First-principles data

EuDy2S4 (space group Pnma) | r²SCAN | pressure derivative of the highest mode frequency: 3.5 cm-1/GPa | Grueneisen coefficient of the highest-lying vibrational mode: 0.59 | lowest Grüneisen parameter among modes from 50 cm-1 upward: -0.6 | volumetric elastic modulus: 59 GPa
VBe12 (space group I4/mmm) | r²SCAN | pressure derivative of the highest mode frequency: 7.9 cm-1/GPa | Grueneisen coefficient of the highest-lying vibrational mode: 1.19 | lowest Grüneisen parameter among modes from 50 cm-1 upward: 0.9 | volumetric elastic modulus: 132 GPa
TiAu2 (space group I4/mmm) | r²SCAN | pressure derivative of the highest mode frequency: 3.2 cm-1/GPa | Grueneisen coefficient of the highest-lying vibrational mode: 2.32 | lowest Grüneisen parameter among modes from 50 cm-1 upward: 2.2 | volumetric elastic modulus: 161 GPa
orthorhombic titanium(II) selenide (space group Pnma) | r²SCAN | pressure derivative of the highest mode frequency: 3.3 cm-1/GPa | Grueneisen coefficient of the highest-lying vibrational mode: 1.22 | volumetric elastic modulus: 106 GPa
tetragonal Ti8AlC4 (space group I4/m) | r²SCAN | pressure derivative of the highest mode frequency: 5.4 cm-1/GPa | Grueneisen coefficient of the highest-lying vibrational mode: 1.22 | lowest Grüneisen parameter among modes from 50 cm-1 upward: -0.5 | volumetric elastic modulus: 153 GPa
tetragonal pentatitanium trisilicide (space group I4/mcm) | r²SCAN | pressure derivative of the highest mode frequency: 3.7 cm-1/GPa | Grueneisen coefficient of the highest-lying vibrational mode: 1.13 | lowest Grüneisen parameter among modes from 50 cm-1 upward: 0.6 | volumetric elastic modulus: 139 GPa [expt.: Ti5Si3 (P63/mcm): bulk modulus = 140 GPa (single crystal, Hill average of elastic constants measured by resonance)]
hexagonal SrCuSb (space group P63/mmc) | r²SCAN+rVV10 | pressure derivative of the highest mode frequency: 5.8 cm-1/GPa | Grueneisen coefficient of the highest-lying vibrational mode: 1.65 | lowest Grüneisen parameter among modes from 50 cm-1 upward: -0.5 | volumetric elastic modulus: 53 GPa
rhombohedral Zr3TaN4 (space group R-3m) | r²SCAN | pressure derivative of the highest mode frequency: 3.5 cm-1/GPa | Grueneisen coefficient of the highest-lying vibrational mode: 1.89 | lowest Grüneisen parameter among modes from 50 cm-1 upward: 1.61 | volumetric elastic modulus: 283 GPa